Simulation summary

DFT-PBEsol gives cubic intermetallic Mn3Sn [Pm-3n, no. 223] (remark: not the ground state) a net magnetic moment μ of 1.12 μ_B/atom.

PBEsol+SOC gives hexagonal intermetallic UGa2 [P6/mmm, no. 191] (remark: doubtful: the cell's symmetry or starting geometry may have kept it from a lower structure) a net magnetic moment μ of 0.60 μ_B/atom. In the lab, UGa2 (P6/mmm) shows a saturation moment per atom of 0.9033 μB (4.2 K, spontaneous magnetization).

DFT-PBEsol predicts that orthorhombic intermetallic Ru6Zn5Sn [Cmmm, no. 65] has a net magnetic moment μ of 0.17 μ_B/atom.

DFT-PBEsol predicts that CrCoPt6 [P4mm] (+1% biaxial strain in the (001) plane) has a net magnetic moment μ of 0.00 μ_B/atom.